Computed values

GGA-PBEsol run on HfGeW2O10 (Pmm2), -1% isotropic strain within the (001) plane finished: volume = 12.3 Å³/atom
rSCAN run on Sc2SeTe2 (P-6m2), +2% biaxial strain in the (0001) plane finished: calculated smallest direct gap = 0.889 eV
MS2 run on Cu2LiNaSe2 (P4mm) (remark: doubtful: it includes the strain energy of another functional's geometry) finished: energy of formation = -0.61 eV/atom
PET-OMAD-S (machine-learned potential) run on ordered Ta0.5Nb0.5P (Imm2) (remark: without LO-TO splitting) finished: top optical phonon = 380 cm-1
PET-OMAD-S (machine-learned potential) run on zinc-blende GeC (F-43m), +2.4% uniaxial strain parallel to [111] (remark: without LO-TO splitting) finished: top optical phonon = 651 cm-1
HSE06@PBE run on MgTe (Fm-3m), +1.5% biaxial strain in the (001) plane, other dimensions held finished: calculated smallest direct gap = 2.926 eV; vs measured: unstrained MgTe (zincblende, F-43m): band gap 3.4 eV (direct, low temperature)
PBE+D2 run on ordered GaAs0.75P0.25 (P-43m), in the unit cell of Al4As3P finished: calculated band gap = 0.85 eV; vs measured: GaAs0.75P0.25 (alloy, F-43m): band gap 1.72 eV (film, photoluminescence)
rVV10 run on ordered SnS0.5Se0.5 (Pmc21) finished: volume = 27.4 Å³/atom
MACE-MPA-0 (machine-learned potential) run on PbMg4P2Sb2 (P4/mmm) finished: volume = 27.4 Å³/atom
GGA-PBEsol run on ordered ZnS0.5Se0.5, freestanding sheet finished: lowest optical phonon at the zone centre (negative if imaginary) = 53.34 cm⁻¹
GGA-PBEsol run on antifluorite Rb2S finished: lowest optical phonon at the zone centre (negative if imaginary) = 91.16 cm⁻¹
HSE06@PBE run on MgZn2O3 (P3m1), at 6 GPa finished: calculated band gap = 3.07 eV; vs measured: MgZn2O3 (alloy, P63mc): band gap 3.99 eV (film, optical transmission)
MACE-MPA-0 (machine-learned potential) run on FeSe, sheet finished: lowest optical phonon at the zone centre (negative if imaginary) = 106.1 cm⁻¹
GFN1-xTB (tight binding) run on ordered Ga0.25Al0.75As (Amm2), +2.4% isotropic strain within the (100) plane finished: energy relative to the unstrained cell = 9.196 meV/atom, mean in-plane stress, positive in tension = 2.709 GPa
GGA-PBEsol run on GaIn2AsSb2 (P3m1) (remark: doubtful) finished: shear modulus (Hill average) = 22.23 GPa, Young's modulus (Hill average) = 57.93 GPa, elastic constant C11 = 79.73 GPa, elastic constant C12 = 39.01 GPa, elastic constant C13 = 27.04 GPa, elastic constant C33 = 95.10 GPa
GGA-PBE run on CsRb3H4 (Pm-3m), +1.5% uniaxial strain along [110] finished: energy relative to the unstrained cell = 0.110 meV/atom, uniaxial stress, positive in tension = 0.275 GPa
GGA-PBE run on K2NiF4-type Ba2RuO4 (I4/mmm) finished: density = 6.645 g/cm³, mean distance to the nearest neighbour = 2.239 Å, lattice constant a = 4.021 Å, lattice constant c = 13.59 Å, mean distance from the Ba site to its 9 nearest neighbours = 2.821 Å; vs measured: a = 3.99, c = 13.43 Å (powder, X-ray diffraction)
GGA-PBE run on Li8SiGeO8 (Amm2), -0.5% uniaxial strain parallel to [010] finished: energy relative to the unstrained cell = 0.153 meV/atom, uniaxial stress, positive in tension = -0.711 GPa
GGA-PBE run on MgGeN2 (P-6m2) (remark: doubtful) finished: density of states within about 0.2 eV of the Fermi level = 0.068 states/eV per atom
GGA-PBEsol run on TaScBa2O6 (Pmm2), -1% isotropic strain within the (010) plane (remark: without LO-TO splitting) finished: top optical phonon = 737 cm-1
LDA run on Na3LiS4 (P-3m1), -1.2% biaxial strain in the (0001) plane finished: mean electron mass = 0.54 m_e
revPBE run on CrLu2CaO6 (R-3) finished: net moment = 0.20 μB/atom
LDA run on Ta2ZrC3 (Immm) finished: density of states within about 0.2 eV of the Fermi level = 0.296 states/eV per atom
GGA-PBEsol run on NiPtV (C2/c), -1.2% isotropic strain within the (001) plane finished: lattice constant a = 4.455 Å, lattice constant b = 7.785 Å, lattice constant c = 4.583 Å, density = 13.55 g/cm³, mean distance to the nearest neighbour = 2.553 Å, shortest distance from Pt to its first shell of neighbours = 2.548 Å
rVV10 run on TlSe-type InGaSe2 (I4/mcm) finished: volume = 26.9 Å³/atom
SevenNet-l3i5 (machine-learned potential) run on FeCo2Pt (P2/m) finished: volume = 12.6 Å³/atom
GGA-PBE run on beta-V2Zn2O7, under 6 GPa finished: volume = 12.0 Å³/atom; vs measured: V2Zn2O7 (C2/m) at ambient pressure: volume 12.71 Å³/atom (diffraction)
GGA-PBEsol run on Ru11Rh (Amm2) (remark: without LO-TO splitting) finished: top optical phonon = 272 cm-1
GGA-PBE run on AlGaO3 (Cm), +1% isotropic strain within the (001) plane finished: longest distance from O to its first shell of neighbours = 2.126 Å, strain normal to the (001) plane = -0.520 %
GGA-PBEsol run on AgCoSi2 (Pmn21) finished: density of states within about 0.2 eV of the Fermi level = 0.403 states/eV per atom
r²SCAN run on Sn3CuAu2 (R-3c) (remark: doubtful: the average over energy may be far from the value at the Fermi level itself, and can even change the other way) finished: density of states within about 0.4 eV of the Fermi level = 0.335 states/eV per atom
GGA-PBE run on In2EuSi2 (P4mm) finished: calculated band gap = 0.00 eV